Computed values

HSE06 run on vacancy-ordered double perovskite rubidium hexaiodotellurate (P4/mnc), neutral Te vacancy, 36-atom cell (remark: doubtful: the cell, or its vacuum, may be too small for this result) finished: theoretical largest spacing between adjacent energy levels near the Fermi level = 1.201 eV, theoretical energy separation between the highest filled and lowest empty states = 1.201 eV; vs measured: undoped Rb2TeI6 (P4/mnc): optical gap 1.46 eV (300 K, diffuse reflectance)